At the DFT-LDA level, GaBNAs (P-6m2) (+1% biaxial strain in the (0001) plane, other dimensions held) (remark: doubtful: the gap is so narrow that the bands may be crossed or inverted) shows a calculated smallest direct gap of 0.298 eV.

At the r²SCAN+rVV10 level, GaMo2C MAX phase shows a density of states within about 0.2 eV of the Fermi level of 0.527 states/eV per atom.

At the SCAN level, AlPt3 (P-6m2) (on the lattice of Au3Al) shows a calculated band gap of 0.00 eV.

According to PET-OMAD-S (machine-learned potential), AgNaTe (P4/nmm) has a bulk modulus of 30 GPa.

At the r2SCAN meta-GGA level, Ga4GeO4 (I-4) shows a density of 4.913 g/cm³, a mean distance to the nearest neighbour of 1.960 Å, a lattice constant a of 7.436 Å, a lattice constant c of 5.079 Å and a mean distance from the Ge site to its 4 nearest neighbours of 2.328 Å.

At the PET-OMat-S (machine-learned potential) level, Au3Hf2Mg (P4/mmm) (at 10 GPa) shows a lowest optical phonon at the zone centre (negative if imaginary) of 59.04 cm⁻¹.

At the r2SCAN meta-GGA level, Ba2IrO4 (I4/mmm) (-0.5% uniaxial strain along [110]) shows a lattice constant a of 4.005 Å, a lattice constant c of 13.37 Å, a density of 8.224 g/cm³, a mean distance to the nearest neighbour of 2.213 Å, a shortest distance from Ba to its first shell of neighbours of 2.683 Å and a longest distance from Ba to its first shell of neighbours of 2.844 Å. Experimentally, unstrained Ba2IrO4 (K2NiF4-type layered perovskite, tetragonal, I4/mmm) has a = 4.03, c = 13.333 Å.

At the PET-OMat-S (machine-learned potential) level, TiHfO4 (P2/c) shows a mean lattice thermal conductivity at 300 K of 5.917 W/(m K) and a mean lattice thermal conductivity at 300 K with a single isotope of each element of 5.928 W/(m K).

According to WC, Cd3ZnBa2O6 (C2) has a formation energy of -1.75 eV/atom.

According to r2SCAN meta-GGA, cuprite Cu2O (at 4 GPa) has a lowest optical phonon at the zone centre (negative if imaginary) of 68.87 cm⁻¹.

According to r2SCAN meta-GGA, CuAlSe2 (P42/m) has a volume of 26.4 Å³/atom. In experiments on CuAlSe2 (I-42d), the volume is 21.54 Å³/atom (diffraction).

According to DFT (PBEsol), Li3AgSi2O6 (P21) has a hole mass (harmonic mean over directions) of 3.186 m_e.